LaPtAl (Pnma) / DFT-r2SCAN / mean atomic volume 21.8 Å^3/atom
PbMg7Cd24Te32 (Fmm2) / HSEsol / mean atomic volume 34.1 Å^3/atom
NaTl (P63/mmc) / optB86b-vdW / mean atomic volume 30.1 Å^3/atom [lab value: NaTl (Fd-3m): volume = 26.19 Å³/atom (diffraction)]
antiperovskite Sc3InN (Pm-3m) / revTPSS / mean atomic volume 17.5 Å^3/atom [lab value: volume = 17.60 Å³/atom (diffraction)]
AgCrHfS4 (Imma) / DFT-r2SCAN / mean atomic volume 20.4 Å^3/atom
BaBiSe3 (P212121) / r2SCAN+rVV10 / mean atomic volume 30.3 Å^3/atom [lab value: volume = 30.14 Å³/atom (diffraction)]
Pd4Ag3 (C2/m) / DFT-r2SCAN / mean atomic volume 15.9 Å^3/atom
ordered Zr0.5Ti1.5Sb (I4mm) / DFT-r2SCAN / mean atomic volume 19.8 Å^3/atom
ordered Mg0.5Cd0.5TiO3 (R3) / DFT-r2SCAN / mean atomic volume 11.0 Å^3/atom
B20 RhGe (P213) / DFT-r2SCAN / mean atomic volume 14.8 Å^3/atom [lab value: RhGe (Pnma): volume = 15.01 Å³/atom (diffraction)]
FeBe16Sn7Ge8As32 (P-4) / DFT-r2SCAN / mean atomic volume 20.8 Å^3/atom
ordered Zr0.125Ti0.875V2O7 (R-3) / DFT-r2SCAN / mean atomic volume 15.5 Å^3/atom